Task: estimate the vdW-DF2 result for AuTa in Cmmm.
Answer: electronic DOS in a window of about ±0.4 eV centered on the Fermi energy 0.771 states/eV per atom

Task: estimate the PBEsol result for Cd6S4TeSe in Cm (remark: doubtful).
Answer: total (electronic + ionic) dielectric constant 10.4

Task: estimate the PBEsol result for AgAuBa2O4 in C2/m.
Answer: K0 80 GPa

Q: What does PBEsol0 give for Ag2CaSiTe4 in I-42m?
A: The calculated energy gap is 2.46 eV.

Q: What does PET-MAD-S 1.6 (machine-learned potential) give for Al4AsGaSb4 in R3m (under biaxial strain of +1.5% in the (0001) plane)?
A: The V/N is 28.8 Å³ per atom.

In experiments on GaTi2 (P63/mmc), the formation enthalpy is -117 kJ/mol (powder, 298 K, direct synthesis calorimetry).
Q: What does HSE06 give for GaTi2 in P63/mmc (remark: doubtful: it includes the strain energy of another functional's geometry)?
A: The formation energy from the elements is -0.44 eV/atom.

Measurements on unstrained RuO2 (P42/mnm) find a volume of 10.45 Å³/atom (diffraction).
Task: estimate the MS1 result for rutile-type ruthenium oxide (under biaxial strain of +3% in the (110) plane).
Answer: V/N 11.0 Å³ per atom

Q: What does PET-OMat-S (machine-learned potential) give for PdS2Ta in R-3m?
A: The K0 is 99 GPa.

Q: What does PET-MAD-S 1.6 (machine-learned potential) give for AlInTe4Zn in I-4?
A: The VRH shear modulus G is 18.91 GPa, the aggregate Young's modulus Y (VRH) is 46.67 GPa, the elastic constant C11 is 44.82 GPa, the elastic constant C12 is 17.98 GPa, the elastic constant C13 is 23.12 GPa and the elastic constant C33 is 45.98 GPa.

Task: estimate the HSE06 result for As3SbSn2Zn2 in C2.
Answer: formation energy from the elements -0.22 eV/atom

Task: estimate the r²SCAN result for AlGaNa2S3Te in P1.
Answer: V/N 25.0 Å³ per atom

Task: estimate the r²SCAN+D3(BJ)-ATM result for Br3ClCs2F2Se in Fmm2.
Answer: max. Γ phonon freq. (computed cell) 447.8 1/cm

Task: estimate the rigid-ion Morse (force field) result for Al2Si2O7 in C2/m (remark: doubtful: it relaxed to a cell whose proportions differ from the given one's by over 8%; without LO-TO splitting).
Answer: highest Γ-point phonon frequency 1080 1/cm

Task: estimate the TASK result for Ba3NiO4 in R-3c.
Answer: magnetic moment per atom 0.25 μB/atom

Q: What does MACE-MPA-0 (machine-learned potential) give for Ag3RbSeTe in P3m1?
A: The V/N is 35.4 Å³ per atom.

Q: What does WC give for Au2GaMn in Fm-3m (-1.2% axial strain in the [110] direction)?
A: The magnetic moment per atom is 0.99 μB/atom.

Q: What does PBEsol give for SrYAuSeTe2 in Cmcm?
A: The Debye temperature ΘD from the average sound velocity is 206.5 K.

Q: What does rVV10 give for arsenic sulfoiodide in P21/m (remark: without LO-TO splitting)?
A: The highest Γ-point phonon frequency is 302 1/cm.

Task: estimate the PBEsol result for AlAsGa2P2 in I-4m2 (under biaxial strain of -1.5% in the (001) plane).
Answer: V/N 20.7 Å³ per atom

Task: estimate the PBEsol result for Cs2KBr3 in P-3m1 (remark: without LO-TO splitting).
Answer: highest Γ-point phonon frequency 124 1/cm

Q: What does PBEsol give for Ba2AgSb in R3m (remark: without LO-TO splitting)?
A: The highest Γ-point phonon frequency is 111 1/cm.

Q: What does r²SCAN give for CaPtPb2O6 in Cmmm (+4.5% uniaxial strain along [100])?
A: The lattice constant a is 7.907 Å, the lattice parameter b is 10.52 Å, the unit cell dimension c is 3.451 Å, the theoretical density is 8.624 g cm⁻³, the avg. NN distance rNN is 2.126 Å and the minimum first-shell distance around Pt is 2.003 Å.

Task: estimate the HSE06 result for AsCaNi4P2 in P4/mmm.
Answer: lowest optical phonon frequency at Γ (imaginary shown as negative) 110.4 1/cm

Q: What does r²SCAN give for Hf4MoPd in P4/mmm?
A: The electronic DOS in a window of about ±0.2 eV centered on the Fermi energy is 1.173 states/eV per atom, the intraband plasma frequency ωp (isotropic average) is 4.445 eV, the Drude plasma frequency for light polarized in the basal plane is 4.865 eV, the unscreened plasma frequency along c is 3.457 eV, the directionally averaged resistivity–mean free path product is 9.438 10⁻¹⁶ Ω m² and the bulk resistivity × MFP, basal plane is 7.772 10⁻¹⁶ Ω m².